| compound | space group | case | lab value | functional | remark | result |
|---|---|---|---|---|---|---|
| VFe2Sn3 | Cmmm | - | - | PET-OMat-S (machine-learned potential) | without LO-TO splitting | highest-frequency Γ mode without LO–TO splitting 290 cm⁻¹ |
| Nb3ReS8 | P-6m2, No. 187 | - | - | r²SCAN+D3(BJ) | - | volume 19.0 Å³ per atom |
| C8H32B6CrO2 | P2_1/c, No. 14 | P = 4.5 GPa | - | TASK | not the ground state; doubtful: the run may have ended in a false, metastable or unconverged electronic or spin state | net magnetic moment μ 0.04 μ_B/atom |
| Zn4SeTe2S | Cm | - | - | HSE06 hybrid DFT | - | d_min(Zn–first shell) 2.363 Å; longest Zn–neighbour distance in the first coordination sphere 2.661 Å |
| CoGe4Ni2 | C2/m, No. 12 | with the lattice vectors of CoPt2Ge4 | - | r2SCAN meta-GGA | - | average DOS within approximately ±0.2 eV of the Fermi level 0.451 states/eV per atom |
| ReS7TeW3 | P3m1, No. 156 | - | - | rev-vdW-DF2 | - | volume 18.8 Å³ per atom |
| L12-ordered CoPt3 | - | under uniaxial strain of +0.5% in the [001] direction | unstrained Co0.25Pt0.75 (Pm-3m): saturation moment per atom 0.61 μB | r2SCAN meta-GGA | - | net magnetic moment μ 0.76 μ_B/atom |
| TaMo2Si2C5 | P3m1 | - | - | SevenNet-l3i5 (machine-learned potential) | - | Hill shear modulus 42.07 GPa; polycrystalline Young's modulus (Hill) 118.1 GPa; c11 289.6 GPa; c12 120.1 GPa; c13 175.0 GPa; c33 343.0 GPa |